Computed values

Ta2Ga (P63/mmc) / MACE-MPA-0 (machine-learned potential) (remark: without LO-TO splitting) / highest phonon wavenumber at q = 0 (without LO–TO splitting): 216 1/cm
tetragonal Al3NiCoRu (P4mm) / MACE-MPA-0 (machine-learned potential) (remark: without LO-TO splitting) / highest phonon wavenumber at q = 0 (without LO–TO splitting): 341 1/cm
wurtzite aluminum nitride, under biaxial strain of -1.6% in the (0001) plane / LDA (remark: without LO-TO splitting) / highest phonon wavenumber at q = 0 (without LO–TO splitting): 747 1/cm [experiment: AlN (F-43m): highest zone-centre phonon 646 cm⁻¹ (film, infrared spectroscopic ellipsometry)]
monoclinic NiPt4Mo2Si5 (Pm) / PET-OMat-S (machine-learned potential) (remark: without LO-TO splitting) / highest phonon wavenumber at q = 0 (without LO–TO splitting): 404 1/cm
hexagonal NaSb3O9 (P6/mmm) / GGA-PBEsol (remark: without LO-TO splitting) / highest phonon wavenumber at q = 0 (without LO–TO splitting): 760 1/cm
TiNbNi4Al2 (R-3m) / PET-OMat-S (machine-learned potential) (remark: without LO-TO splitting) / highest phonon wavenumber at q = 0 (without LO–TO splitting): 309 1/cm
monoclinic Al2In3N4Sb (Cm) / GGA-PBEsol (remark: without LO-TO splitting) / highest phonon wavenumber at q = 0 (without LO–TO splitting): 653 1/cm
RbKCl2 (P4/mmm), +0.5% uniaxial strain along [100] / GGA-PBE (remark: without LO-TO splitting) / highest phonon wavenumber at q = 0 (without LO–TO splitting): 134 1/cm
rhombohedral GaLiNCl (R3m) / PBE+D3(BJ) (remark: without LO-TO splitting) / highest phonon wavenumber at q = 0 (without LO–TO splitting): 555 1/cm
tetragonal PZT 50/50 (P4mm) / PET-OMat-S (machine-learned potential) (remark: without LO-TO splitting) / highest phonon wavenumber at q = 0 (without LO–TO splitting): 795 1/cm
rhombohedral strontium nitride iodide (R-3m) / GGA-PBE (remark: without LO-TO splitting) / highest phonon wavenumber at q = 0 (without LO–TO splitting): 341 1/cm
rock-salt indium monotelluride, pressure: 1.5 GPa / PET-OMat-S (machine-learned potential) (remark: without LO-TO splitting) / highest phonon wavenumber at q = 0 (without LO–TO splitting): 77 1/cm
trigonal Rh3Si2 (P-3m1), under biaxial strain of -2% in the (0001) plane / GGA-PBEsol (remark: without LO-TO splitting) / highest phonon wavenumber at q = 0 (without LO–TO splitting): 399 1/cm
trigonal Hg2Cd4S3Se3 (P3m1) / Stillinger-Weber (force field) (remark: without LO-TO splitting) / highest phonon wavenumber at q = 0 (without LO–TO splitting): 368 1/cm
monoclinic Ta2YLaO8 (P2) / MACE-MPA-0 (machine-learned potential) (remark: without LO-TO splitting) / highest phonon wavenumber at q = 0 (without LO–TO splitting): 763 1/cm
trigonal ZnHgSTe (P3m1) / Stillinger-Weber (force field) (remark: without LO-TO splitting) / highest phonon wavenumber at q = 0 (without LO–TO splitting): 400 1/cm
hexagonal nickel monophosphide (P6_3/mmc), using the NiAs cell parameters / AM05 (remark: without LO-TO splitting) / highest phonon wavenumber at q = 0 (without LO–TO splitting): 301 1/cm
orthorhombic WHf3Si8 (Amm2) / PET-OMat-S (machine-learned potential) (remark: without LO-TO splitting) / highest phonon wavenumber at q = 0 (without LO–TO splitting): 428 1/cm
orthorhombic-II hafnium oxide, pressure: 3 GPa / GGA-PBE (remark: without LO-TO splitting) / highest phonon wavenumber at q = 0 (without LO–TO splitting): 690 1/cm [experiment: HfO2 (P21/c) at ambient pressure: highest zone-centre phonon 773 cm⁻¹ (Raman scattering)]
trigonal Mo2S2SeTe (P3m1), -1% strain applied along the [0001] axis / PBE+D3(BJ) (remark: without LO-TO splitting) / highest phonon wavenumber at q = 0 (without LO–TO splitting): 444 1/cm
orthorhombic Ni2Pd (Immm) / PET-OMat-S (machine-learned potential) (remark: without LO-TO splitting) / highest phonon wavenumber at q = 0 (without LO–TO splitting): 228 1/cm
tetragonal AlCu3 (P4/mmm) / GGA-PBEsol (remark: without LO-TO splitting) / highest phonon wavenumber at q = 0 (without LO–TO splitting): 305 1/cm
rhombohedral ZnMgO2 (R3m), under biaxial strain of +1.5% in the (0001) plane / rigid-ion Morse (force field) (remark: without LO-TO splitting) / highest phonon wavenumber at q = 0 (without LO–TO splitting): 634 1/cm
L12 Au3Ni (Pm-3m) / GGA-PBE (remark: without LO-TO splitting) / highest phonon wavenumber at q = 0 (without LO–TO splitting): 161 1/cm
tetragonal CdSbAlS4 (I-4) / PET-OMAD-S (machine-learned potential) (remark: without LO-TO splitting) / highest phonon wavenumber at q = 0 (without LO–TO splitting): 426 1/cm
orthorhombic Mo2ZrHfN4 (Pmm2) / MACE-MPA-0 (machine-learned potential) (remark: doubtful: it relaxed to a cell whose proportions differ from the given one's by over 8%; without LO-TO splitting) / highest phonon wavenumber at q = 0 (without LO–TO splitting): 504 1/cm
cadmium fluoride, two-dimensional crystal, +3.2% uniaxial strain along the shortest lattice vector / PBE+D3 (remark: without LO-TO splitting) / highest phonon wavenumber at q = 0 (without LO–TO splitting): 305 1/cm
HfZr4S10 (I4/m) / SevenNet-0 (machine-learned potential) (remark: without LO-TO splitting) / highest phonon wavenumber at q = 0 (without LO–TO splitting): 313 1/cm
PbCdZrTe4 (R3m) / SevenNet-l3i5 (machine-learned potential) (remark: without LO-TO splitting) / highest phonon wavenumber at q = 0 (without LO–TO splitting): 185 1/cm
lonsdaleite (C) (P63/mmc), +1% biaxial strain in the (0001) plane / SCC-DFTB (tight binding) (remark: without LO-TO splitting) / highest phonon wavenumber at q = 0 (without LO–TO splitting): 1363 1/cm [experiment: unstrained C (diamond, Fd-3m): highest zone-centre phonon 1332 cm⁻¹ (single crystal, T2g, Raman)]
orthorhombic Al3GaN4 (Pmm2) / GGA-PBE (remark: without LO-TO splitting) / highest phonon wavenumber at q = 0 (without LO–TO splitting): 731 1/cm
tetragonal barium hafnium sulfide (P4mm) / PET-OMAD-S+D3(BJ) (machine-learned potential) (remark: without LO-TO splitting) / highest phonon wavenumber at q = 0 (without LO–TO splitting): 367 1/cm